According to r2SCAN+SOC, orthorhombic Cu2GeSe3 (Imm2) has a volume per atom of 21.6 Å3/atom. In experiments on Cu2GeSe3 (Cc), the volume is 21.48 Å³/atom (293 K, diffraction).